Computed values

Task: estimate the PBEsol result for Fe7Ir3PdNi3 (space group P4mm, #99).
Answer: magnetization M 1.4 Bohr magnetons per atom

Task: estimate the SCAN+rVV10 result for CaRhAs (space group P213) (at 4 GPa).
Answer: D(E) averaged from about 0.4 eV below to about 0.4 eV above E_F 0.283 states/eV per atom

Q: What does HSE06 give for Nb3Cr2Mo3 (space group Immm, #71)?
A: The heat of formation is 0.2 eV per atom.

Task: estimate the r2SCAN result for ZnAl2SnN4 (space group Pm, #6).
Answer: hole effective mass (harmonic mean over directions) 0.605 m₀, Hill shear modulus 93.58 GPa, aggregate Young's modulus Y (VRH) 238.8 GPa, isotropic Poisson ratio (VRH) 0.276 and polycrystalline longitudinal elastic wave velocity v_l 7.684 km/s

Q: What does WC give for CaIn2Sb (space group P4/mmm, #123) (remark: doubtful)?
A: The mean Fermi velocity ⟨v_F⟩ is 7.477 10⁵ m/s.

Q: What does SCAN+rVV10 give for InGaMgSe4 (space group R3m)?
A: The heat of formation is -0.8 eV per atom.

Experimentally, USb (Fm-3m) has a volume of 29.85 Å³/atom (diffraction).
Q: What does r2SCAN give for USb (space group Pm-3m, #221)?
A: The volume is 26 A^3/atom.

Q: What does OFR2 give for Ni2Co3Ru5 (space group Amm2, #38) (ordered Amm2 structure with 30% unlike-atom pairs) (remark: doubtful: it includes the strain energy of another functional's geometry)?
A: The energy difference ΔE with respect to the Amm2 arrangement having 60% dissimilar-atom pairs is -5.568 meV per atom.